CaIr2P2 (P3121): theory against experiment

Volume
- calculated, DFT (r2SCAN): 17.82 Å³/atom
- calculated, DFT-PBE: 18.16 Å³/atom
- expt.: 17.74 Å³/atom (diffraction)